Computed values

Within DFT-r2SCAN, Ag$_4$Sr (I4/mmm) is found to have a ρ$_{calc}$ of 7.730 g/cc, an avg. NN distance r$_{NN}$ of 2.766 Å, a cell parameter a of 6.652 Å, a c of 5.040 Å and a ⟨d⟩ from the Ag site to its 10 NNs of 3.089 Å.
NSeTiZr (P$\bar{6}$m2) was studied in DFT-r2SCAN, where its ρ$_{calc}$ equals 6.611 g/cc, its avg. NN distance r$_{NN}$ equals 2.332 Å, its cell parameter a equals 3.372 Å, its c equals 11.84 Å and its ⟨d⟩ from the N site to its 6 NNs equals 2.222 Å.
Within DFT-PBEsol, hcp aluminium (-0.8% uniaxial strain along [0001]) (remark: without LO-TO splitting) is found to have a top zone-centre optical mode of 329 1/cm.
Within DFT-PBEsol, elpasolite-type AlF$_6$NaRb$_2$ (remark: without LO-TO splitting) is found to have a top zone-centre optical mode of 561 1/cm.
Au$_2$In (Fd$\bar{3}$m) was studied in PET-OMat-S (machine-learned potential), where its B$_0$ equals 87 GPa.
Within GLLB-SC, yttrium oxyselenide (P$\bar{3}$m1) (-3% uniaxial strain along [11-20], other dimensions held) is found to have a calculated lowest direct bandgap of 4.203 eV.
Within DFT (LDA), Mg3ZnO4 (P-6m2) is found to have a formation energy per atom of -2.6 eV per atom.
manganese(II) orthovanadate (P$\bar{1}$) was studied in PBEsol+SOC, where its magnetic moment per atom equals 1.2 μ_B/atom.
Within MACE-MPA-0 (machine-learned potential), gadolinium disilicate (C2/m) (+0.75% biaxial strain in the (100) plane) is found to have a total energy per atom referenced to zero strain of 0.909 meV/atom and a direction-averaged in-plane stress σ$_{ip}$ (positive for tension) of 1.409 GPa.
CHgNiRh$_2$ (P4/mmm) was studied in DFT-PBEsol, where its formation energy per atom equals 0.0 eV per atom.
As measured, unstrained CdSe (P63mc) has a volume of 28.05 Å³/atom (diffraction). hexagonal cadmium(II) selenide (+2% biaxial strain in the (10-10) plane) was studied in Stillinger-Weber (force field), where its volume per atom equals 28 Å3/atom.
Within DFT-r2SCAN, Cs3RbCu2As2 (Pm) (remark: doubtful) is found to have a static k value of 12.
Within r²SCAN-L, Au6TaNbS8 (P-4m2) is found to have a formation energy per atom of -0.4 eV per atom.
Within DFT-r2SCAN, S$_3$Te$_2$Zn$_5$ (C2) is found to have a mean high-frequency relative permittivity of 6.526 and a n$_{avg}$ (long-wavelength limit, mean over directions) of 2.555.
AgAl$_2$Zn$_4$ (C2/m) was studied in DFT-HSE06 (remark: doubtful), where its DOS near E$_F$ (about ±0.2 eV) equals 0.302 states/eV per atom.
CsP$_4$RbV$_2$ (F$\bar{4}$3m) was studied in DFT-HSE06, where its formation energy per atom equals -0.4 eV per atom.